Simulation summary

With r²SCAN+rVV10, we obtain for neodymium tetraboride (P4/mbm, No. 127) a formation energy of -0.65 eV/atom. Experiment gives it a formation enthalpy of -266 kJ/mol (give or take 0.016, at 298 K).
With RPBE, we obtain for Li2PbGeS4 (I-42m, No. 121) a formation energy of -0.78 eV/atom.